With PBE, we obtain for CoDySi₄ [Pbam, orthorhombic] an average volume per atom of 17.4 Å³/atom.

With WC, we obtain for MgSr₂B₂S₆ [C2/m, monoclinic] a formation energy from the elements of -1.31 eV atom⁻¹.

Calculations on Ni2AgCu3 [Pm] with PBEsol yield an average volume per atom of 12.0 Å³/atom.

Experiment gives unstrained LaNbO4 (monoclinic, C2/c) a density of 5.906 g/cm³ (powder, X-ray density, XRD unit cell). With PBE, we obtain for LaNbO4 [I41/a] (-1% biaxial strain in the (001) plane) a lattice constant a of 5.375 Å, a cell parameter along the c axis of 11.83 Å, a density ρ of 5.748 g/cm^3, a mean nearest-neighbour distance of 1.975 Å, a shortest O–neighbor distance in the first coordination shell of 1.872 Å and a d_max from O to its first coordination shell of 1.872 Å.

With PW91, we obtain for GeSc₂Se₂Te₂ [R3m, rhombohedral] a density of states within about 0.2 eV of the Fermi energy of 0.838 states/eV per atom.

Calculations on trigonal trimagnesium diantimonide (ε_[0001] = -0.8%, uniaxial) with r2SCAN+SOC yield a calculated lowest direct band-gap energy E_dir of 1.506 eV.

Calculations on MnZnOTe [P3m1] with PBE yield a total magnetic moment per atom of 1.25 μB per atom.

Experiment gives WS2 (R3m) at ambient pressure a volume of 17.74 Å³/atom (diffraction). With LDA, we obtain for 3R-tungsten(IV) sulfide (pressure: 1.5 GPa) an average volume per atom of 16.7 Å³/atom.

Calculations on Au₂Br₃ [R3̄c, rhombohedral] with r²SCAN yield a density of states within about 0.2 eV of the Fermi energy of 0.806 states/eV per atom.

Calculations on barium zirconium trisilicate [P6̄c2, hexagonal] (biaxial ε_∥ = -4.5%, (0001) plane) with PET-MAD-S 1.6+D3(BJ) (machine-learned potential) yield an energy difference ΔE with respect to the unstrained lattice of 31.13 meV/atom and a mean biaxial stress (tension positive) of -8.160 GPa.

With MACE-MPA-0+D3(BJ) (machine-learned potential), we obtain for BaFCl [P4/nmm, tetragonal] (+2.25% biaxial strain parallel to (001), zero out-of-plane strain) an energy difference ΔE with respect to the unstrained lattice of 6.539 meV/atom and a mean biaxial stress (tension positive) of 1.850 GPa.

Calculations on AlGaSb₂ [R3m, rhombohedral] (ε_[0001] = -2.25%, uniaxial) with PBEsol yield an energy difference ΔE with respect to the unstrained lattice of 4.312 meV/atom and a uniaxial stress (tension positive) of -2.070 GPa.

In the lab, CdSe (P63mc) shows a = 4.3, c = 7.02 Å (hexagonal, single crystal) and a density of 5.74 g/cm³ (300 K). Calculations on wurtzite cadmium(II) selenide with PBEsol yield a lattice constant a of 4.308 Å, a cell parameter along the c axis of 7.031 Å, a density ρ of 5.625 g/cm^3, a mean nearest-neighbour distance of 2.636 Å, a shortest Cd–neighbor distance in the first coordination shell of 2.636 Å and a d_max from Cd to its first coordination shell of 2.642 Å.

Calculations on Ga₃InN₂As₂ [Pm, monoclinic] (biaxial ε_∥ = +0.75%, (001) plane) with PBEsol yield a d_max from Ga to its first coordination shell of 2.063 Å and a perpendicular strain ε_⊥ along the (001) normal of -0.626 %.

Calculations on TaK₂SbO₆ [Fm3̄m, cubic] with PBEsol yield a bulk modulus of 182 GPa.

Experimentally, TiO2 (oP24, Pbca) has a = 9.19 Å (on the paper's own axes). Experimentally, unstrained TiO2 (brookite, Pbca) has a density of 4.119 g/cm³ (298 K, X-ray diffraction). With PBEsol, we obtain for brookite (titanium(IV) oxide) (biaxial ε_∥ = +1.6%, (010) plane) a lattice constant a of 5.208 Å, a length of lattice vector b of 9.009 Å, a cell parameter along the c axis of 5.531 Å, a density ρ of 4.089 g/cm^3, a mean nearest-neighbour distance of 1.884 Å and a shortest O–neighbor distance in the first coordination shell of 1.865 Å.